{"formula": "Li₈Mn₄Br₁₅Cl", "sg": "Imm2", "xc": "HSEsol", "calculated widest gap near the Fermi level [eV]": 4.359, "calculated gap between filled and empty levels [eV]": 4.359, "largest spin moment on one atom [μB]": 4.653}
{"formula": "AgHg₂GaTe₄", "sg": "I4̄2m", "xc": "HSE06 hybrid DFT", "calculated widest gap near the Fermi level [eV]": 0.550, "calculated gap between filled and empty levels [eV]": 0.550}
{"formula": "Mg₃Cd₂HgS₆", "sg": "Cm", "case": "neutral Mg vacancy (V_Mg) (site 2 of 3), periodic cell with 36 atoms", "xc": "DD-RSH-CAM", "remark": "doubtful: the k-mesh, or the interpolation on it, may be too coarse", "calculated widest gap near the Fermi level [eV]": 2.145, "calculated gap between filled and empty levels [eV]": 0.106}
{"formula": "Ag2CdSnSe4", "sg": "I-42m", "case": "Bi substituting for Se, 1 in 20", "xc": "HISS", "remark": "doubtful", "calculated widest gap near the Fermi level [eV]": 0.724, "calculated gap between filled and empty levels [eV]": 0.724, "net spin moment of the cell [μB]": 1}
{"formula": "NaScAs₂O₇", "sg": "C2", "case": "neutral O vacancy (V_O) (site 2 of 4), periodic cell with 33 atoms", "xc": "r²SCAN+D3(BJ)", "calculated widest gap near the Fermi level [eV]": 3.989, "calculated gap between filled and empty levels [eV]": 3.989}
{"formula": "InGaSSe", "sg": "P2/m", "case": "Mg at the In position (Mg_In), substituted fraction x = 1/8", "xc": "DFT (PBEsol)", "calculated widest gap near the Fermi level [eV]": 0.683, "calculated gap between filled and empty levels [eV]": 0.000}
{"formula": "Pb₂SeTe", "sg": "C2/m", "case": "Al at the Pb position (Al_Pb) (site 2 of 2), substituted fraction x = 1/18", "xc": "HSE06 hybrid DFT", "remark": "doubtful: the cells may differ in a second way, such as a distortion that only some of them made, so their differences needn't come from the stated change", "calculated widest gap near the Fermi level [eV]": 1.159, "lab value": "undoped PbSe0.5Te0.5 (alloy, Fm-3m): band gap = 0.3 eV (300 K, optical gap)"}
{"formula": "SnGe₂Si₃N₈", "sg": "R3̄m", "xc": "N12-SX", "calculated widest gap near the Fermi level [eV]": 3.371, "calculated gap between filled and empty levels [eV]": 3.371}
{"formula": "Ba2Ag2SeTeF2", "sg": "P4mm", "case": "neutral Se vacancy, 32-atom cell", "xc": "r²SCANh", "calculated widest gap near the Fermi level [eV]": 1.989, "calculated gap between filled and empty levels [eV]": 1.989}
{"formula": "KNa₂ScI₆", "sg": "R3", "xc": "HSE06 hybrid DFT", "calculated widest gap near the Fermi level [eV]": 3.683, "calculated gap between filled and empty levels [eV]": 3.683}
{"formula": "InGa2AlAs4", "sg": "P-42m", "xc": "DFT-LDA", "calculated widest gap near the Fermi level [eV]": 0.307, "calculated gap between filled and empty levels [eV]": 0.307}
{"formula": "La₃AgSnSe₇", "sg": "P6₃", "case": "I at the Se position (I_Se) (site 2 of 3), substituted fraction x = 1/14", "xc": "DFT (PBEsol)", "remark": "doubtful: the moment doesn't fit the electron count, so bands are partly filled on this k-mesh", "calculated widest gap near the Fermi level [eV]": 0.615, "calculated gap between filled and empty levels [eV]": 0.000}